Computed values

HSE06 predicts that La3GdN4 in P1 has a computed band gap of 1.6 eV. r²SCAN gives trigonal Ca3LaAl8 in P3m1 a computed band gap of 0.0 eV. HSE06 gives monoclinic Li2PbNpSe4 in P2/m a computed band gap of 1.1 eV. HSE06 predicts that perovskite PbRuO3 in Pnma has a computed band gap of 0.0 eV. HSE06 gives monoclinic MnTiTe4 in C2/m a computed band gap of 0.0 eV. HSE06 predicts that monoclinic CsPuF5 in C2/c has a computed band gap of 3.8 eV. r²SCAN gives trigonal RbK2H3 in P-3m1 a computed band gap of 3.6 eV. HSE06 predicts that tetragonal Rb3Ca2Br2Cl5 in I4/mmm has a computed band gap of 5.9 eV. HSE06 gives MnSO3 in R-3 a computed band gap of 5.5 eV. HSE06 predicts that Rb2Ag2ZrSe2S2 in C2 has a computed band gap of 2.8 eV. HSE06 predicts that Zn3P2S8 in P-4n2 has a computed band gap of 3.5 eV. In experiments on Zn3P2S8 (P-4n2), the band gap is 3.12 eV (optical). HSE06 predicts that orthorhombic MgMnGeO4 in Imma has a computed band gap of 1.8 eV. r²SCAN predicts that cubic TiCu5 in F-43m has a computed band gap of 0.0 eV. HSE06 predicts that trigonal RbNiRhBr6 in P312 has a computed band gap of 3.0 eV. HSE06 predicts that rhombohedral W2(PO4)3 in R-3 has a computed band gap of 1.4 eV. r²SCAN predicts that triclinic Ca3B6O11(OH)2 in P-1 has a computed band gap of 6.2 eV. r²SCAN gives orthorhombic Ba6InGe2 in Immm a computed band gap of 0.0 eV. HSE06 gives orthorhombic Cr5Ga in Cmmm a computed band gap of 0.0 eV. HSE06 gives rhombohedral TlPt2S3 in R-3m a computed band gap of 1.5 eV. r²SCAN gives tetragonal Y2ScAgO in P4/mmm a computed band gap of 0.0 eV. r2SCAN+rVV10 predicts that BiScBr6 in C2 has a computed band gap of 3.3 eV. GW (G0W0@r2SCAN) gives ferroelectric lithium niobate a computed band gap of 5.4 eV. Measurements on it find a band gap of 3.9 eV. r²SCAN gives cubic TaPtAl in F-43m a computed band gap of 0.8 eV. HSE06 predicts that monoclinic Y2RuSi2 in C2/m has a computed band gap of 0.0 eV.